Superconducting temperature: theory against experiment

LaPtSi (I41md): calculated: anisotropic Eliashberg theory in PBEsol 6.2 K; isotropic Eliashberg theory in PBEsol 5.6 K | measured: 3.48 K (tI12)
Nb2AlC MAX phase (P63/mmc): calculated: anisotropic Eliashberg theory in r²SCAN 0.2 K; r²SCAN, by McMillan's formula 0.15 K; r²SCAN, by Allen and Dynes formula 0.16 K; r2SCAN meta-GGA 0.14 K; isotropic Eliashberg theory in r²SCAN 0.1 K | measured: 0.44 K (roughly)
Chevrel phase LuMo6S8: calculated: anisotropic Eliashberg theory in PBEsol 1.9 K; isotropic Eliashberg theory in PBEsol 1.8 K | measured: 2.1 K; 2.2 K (PbMo6S8 type); 2 K (Chevrel phase, rhombohedral)
Heusler Ni2ZrGa (Fm-3m): calculated: r²SCAN, by McMillan's formula 7.5 K; r2SCAN meta-GGA 9.1 K; anisotropic Eliashberg theory in r²SCAN 9.4 K; isotropic Eliashberg theory in r²SCAN 9.1 K; r²SCAN, by Allen and Dynes formula 8.8 K | measured: 2.8 K (Heusler, zero-field-cooled, 2.5 mT, SQUID magnetization)
padmaite (BiPdSe): calculated: r2SCAN meta-GGA 0.21 K; isotropic Eliashberg theory in PBEsol 0.2 K; r²SCAN, by Allen and Dynes formula 0.25 K; anisotropic Eliashberg theory in PBEsol 0.2 K; r²SCAN, by McMillan's formula 0.25 K; PBEsol+SOC, by Allen and Dynes formula 0.25 K; isotropic Eliashberg theory in r²SCAN 0.2 K; PBEsol+SOC 0.21 K | measured: 1 K
CaGe3 (I4/mmm): calculated: r²SCAN, by Allen and Dynes formula 7.6 K; isotropic Eliashberg theory in r²SCAN 7 K; r2SCAN meta-GGA 7 K; r²SCAN, by McMillan's formula 7.2 K | measured: 6.8 K (on a sample synthesised at high pressure)
KNi2Se2 (I4/mmm): calculated: isotropic Eliashberg theory in PBEsol 4.1 K; anisotropic Eliashberg theory in PBEsol 4.2 K | measured: 0.8 K (by heat capacity, on a powder)
AuCu3-type ThSn3 (Pm-3m): calculated: anisotropic Eliashberg theory in r²SCAN 3.1 K; isotropic Eliashberg theory in PBEsol 1.5 K; isotropic Eliashberg theory in r²SCAN 2.9 K; anisotropic Eliashberg theory in PBEsol 1.6 K | measured: 3.33 K (L1_2)
alpha-Ti (P63/mmc): calculated: r²SCAN, by McMillan's formula 2.4 K; r2SCAN meta-GGA 2.1 K; r²SCAN, by Allen and Dynes formula 2.5 K; isotropic Eliashberg theory in r²SCAN 2.1 K | measured: 0.4 K (bulk)
Th2Al (I4/mcm): calculated: anisotropic Eliashberg theory in PBEsol 1.3 K; isotropic Eliashberg theory in PBEsol 1.2 K | measured: 0.1 K (C16 (Al2Cu type))
antifluorite Rh2P: calculated: anisotropic Eliashberg theory in PBEsol 0 K; anisotropic Eliashberg theory in r²SCAN 0 K; isotropic Eliashberg theory in PBEsol 0 K; isotropic Eliashberg theory in r²SCAN 0 K; r2SCAN meta-GGA 0 K | measured: 1.3 K (C1)
filled skutterudite YRu4P12: calculated: r²SCAN, by Allen and Dynes formula 5.8 K; r²SCAN, by McMillan's formula 5.6 K; r2SCAN meta-GGA 5 K | measured: 8.5 K (filled skutterudite, approximate)
Mo2BC (Cmcm): calculated: isotropic Eliashberg theory in r²SCAN 9.1 K; r²SCAN, by Allen and Dynes formula 10 K; r2SCAN meta-GGA 9.1 K; anisotropic Eliashberg theory in r²SCAN 13.6 K; r²SCAN, by McMillan's formula 9.9 K | measured: 5.4 K; 7.2 K (orthorhombic, onset)
BaPtSb (P-6m2): calculated: r2SCAN meta-GGA 1.8 K; PBEsol+SOC, by McMillan's formula 3.7 K; anisotropic Eliashberg theory in r²SCAN 1.9 K; PBEsol+SOC, by Allen and Dynes formula 3.9 K; r²SCAN, by Allen and Dynes formula 2.1 K; isotropic Eliashberg theory in r²SCAN 1.9 K; PBEsol+SOC 3.5 K; r²SCAN, by McMillan's formula 2 K | measured: 1.64 K (by heat capacity, on single crystals)
LaRhSi2 (Cmcm): calculated: anisotropic Eliashberg theory in PBEsol 3.3 K; r²SCAN, by McMillan's formula 4.8 K; isotropic Eliashberg theory in PBEsol 3.2 K; r²SCAN, by Allen and Dynes formula 5 K; r2SCAN meta-GGA 4.3 K | measured: 3.42 K (oC16 (CeNiSi2 type))
LaPt4Ge12 (Im-3): calculated: r²SCAN, by McMillan's formula 11 K; r2SCAN meta-GGA 12 K; r²SCAN, by Allen and Dynes formula 12 K | measured: 8.3 K (single crystal); 8.27 K (filled skutterudite); 8.2 K (by resistivity and heat capacity, on a single crystal)